{"compound": "MoPtAgAl", "space_group": "F-43m", "method": "LAK", "net magnetization [Bohr magnetons per atom]": 0.48}
{"compound": "C8H6N2O2Se4", "space_group": "P-1", "system": "at 1.5 GPa", "method": "BEEF-vdW", "remark": "doubtful", "CBM effective mass [m₀]": 0.48}
{"compound": "Mn4FeAl5", "space_group": "P4/mmm", "method": "PET-OMat-S (machine-learned potential)", "remark": "doubtful: it relaxed to a cell whose proportions differ from the given one's by over 8%", "volume per atom [A^3/atom]": 13.0}
{"compound": "Co2Cu3In5", "space_group": "P3m1", "system": "at 8 GPa", "method": "SevenNet-l3i5 (machine-learned potential)", "volume per atom [A^3/atom]": 16.6}
{"compound": "LaGa2", "space_group": "P6/mmm", "method": "r²SCAN", "calculated energy band gap [eV]": 0.00, "experiment": "band gap 0 eV (a metal, no gap)"}
{"compound": "BaPdC2O6", "space_group": "R-3m", "method": "MACE-MPA-0 (machine-learned potential)", "c11 [GPa]": 85.58, "c12 [GPa]": 71.38, "c13 [GPa]": 34.14, "c33 [GPa]": 68.84, "c44 [GPa]": -48.26}
{"compound": "Au2LiSb", "space_group": "P4/mmm", "method": "SCAN", "density of states N(E) averaged over approximately EF ± 0.2 eV [states/eV per atom]": 0.367, "Fermi velocity averaged over the Fermi surface [10⁵ m/s]": 7.272}
{"compound": "Cd5Hg2S7", "space_group": "R3m", "system": "fixed Cd5Hg2Se7 cell", "method": "HSE", "calculated energy band gap [eV]": 1.09}
{"compound": "Hf3TiP4", "space_group": "P2/c", "method": "r²SCAN", "min. NN distance for Ti [angstrom]": 2.542}
{"compound": "Na2ThSb2", "space_group": "P-3m1", "system": "applied [1-100]–[11-20] shear of +1.5%", "method": "SOGGA11", "remark": "doubtful", "CBM effective mass [m₀]": 0.43}
{"compound": "RbFeO6I", "space_group": "P312", "system": "at 5 GPa", "method": "PET-OMat-S (machine-learned potential)", "volume per atom [A^3/atom]": 15.1}
{"compound": "In4AlP4Sb", "space_group": "Imm2", "system": "biaxial ε∥ = -3%, (001) plane", "method": "GGA-PBEsol", "volume per atom [A^3/atom]": 25.2}
{"compound": "CuIn5", "space_group": "Cmmm", "method": "optB88-vdW", "remark": "doubtful: it includes the strain energy of another functional's geometry", "E_form [eV atom⁻¹]": 0.17}
{"compound": "Hg3Zn3Se4Te2", "space_group": "P3m1", "system": "biaxial ε∥ = +2%, (0001) plane", "method": "B3LYP", "remark": "doubtful: the k-mesh, or the interpolation on it, may be too coarse", "calculated minimum vertical band gap [eV]": 0.311}
{"compound": "PdNi5Te6Se2", "space_group": "R3m", "method": "PET-OMat-S (machine-learned potential)", "volume per atom [A^3/atom]": 21.5}
{"compound": "In3Al4As4Bi3", "space_group": "R3m", "method": "r²SCAN", "E_form [eV atom⁻¹]": -0.24}
{"compound": "Sn2MnReO6", "space_group": "Fm-3m", "method": "r2SCAN-L", "remark": "doubtful", "net magnetization [Bohr magnetons per atom]": 0.16}
{"compound": "Si3CO8", "space_group": "C2", "method": "PBEsol+D3(BJ)", "remark": "doubtful: it includes the strain energy of another functional's geometry", "E_form [eV atom⁻¹]": -2.25}
{"compound": "La3Rh2CdGa2", "space_group": "Amm2", "method": "DFT-LDA", "Debye temperature derived from elastic moduli [K]": 185.7}
{"compound": "ScCrIr6", "space_group": "P4/mmm", "system": "fixed TiCrIr6 cell", "method": "HSE", "density of states N(E) averaged over approximately EF ± 0.2 eV [states/eV per atom]": 0.388}
{"compound": "Mo7Ni", "space_group": "P2/m", "method": "GGA-PBEsol", "volume per atom [A^3/atom]": 14.8}
{"compound": "B19 TiAu", "system": "-0.75% [010] uniaxial strain", "method": "r²SCAN", "volume per atom [A^3/atom]": 16.9, "experiment": "unstrained TiAu (Pm-3m): volume 17.23 Å³/atom (diffraction)"}
{"compound": "CuZnHgBTe4", "space_group": "I-4", "method": "HSE", "calculated minimum vertical band gap [eV]": 1.107, "mh* (harmonic average over directions) [m₀]": 0.220}
{"compound": "PdPbI6", "space_group": "R-3m", "system": "biaxial ε∥ = +1.5%, (0001) plane", "method": "HSE", "calculated energy band gap [eV]": 0.00}